Simulation summary

orthorhombic Mo₂CoB₂ (Immm) by r2SCAN => a-axis lattice constant 3.155 angstrom, unit cell dimension b 4.538 angstrom, c 7.078 angstrom, D_calc 8.930 g/cm^3, average nearest-neighbour interatomic distance 2.087 angstrom [measured: a = 3.166, b = 4.568, c = 7.091 Å (powder XRD, on the paper's own axes)]